Formula, Symmetry, System, expt., Theory, Result
zincblende ZnSe, "F-43m, no. 216", +1% (111) biaxial strain, unstrained ZnSe (F-43m): volume = 22.55 Å³/atom (diffraction), PET-OMat-S (machine-learned potential), volume 24.0 Å³ per atom
ScIn2YN4, P3m1, -3% biaxial strain in the (11-20) plane, -, r2SCAN meta-GGA, "energy relative to the unstrained cell 12.14 meV/atom; mean in-plane stress, positive in tension -3.581 GPa"
Ba3Ir2CrO9 (barium iridium chromium oxide), "P63/mmc, no. 194", -, -, PBE+U, lattice constant a 5.769 Å; lattice constant c 14.42 Å
Au-Ag-Ga compound AuAgGa2, "Fm-3m, no. 225", -, -, r2SCAN+D3(BJ), density of states within about 0.2 eV of the Fermi level 0.345 states/eV per atom; mean Fermi velocity 12.24 10⁵ m/s
LaPtSb (lanthanum platinum antimonide), "P-6m2, no. 187", -, -, PET-MAD-S 1.6 (machine-learned potential), bulk modulus 83 GPa
W-Mo compound WMo2, "P-3m1, no. 164", +1% (0001) biaxial strain, -, GGA-PBEsol, "density of states within about 0.2 eV of the Fermi level 0.571 states/eV per atom; mean Fermi velocity 7.397 10⁵ m/s; energy relative to the unstrained cell 4.031 meV/atom; mean in-plane stress, positive in tension 4.489 GPa"
W2MoN3 (tungsten molybdenum nitride), "P3m1, no. 156", -, -, GGA-PBE, density of states within about 0.4 eV of the Fermi level 0.690 states/eV per atom
M'-TaYO4, -, -, -, GGA-PBE, shortest distance from O to its first shell of neighbours 1.886 Å; longest distance from O to its first shell of neighbours 2.000 Å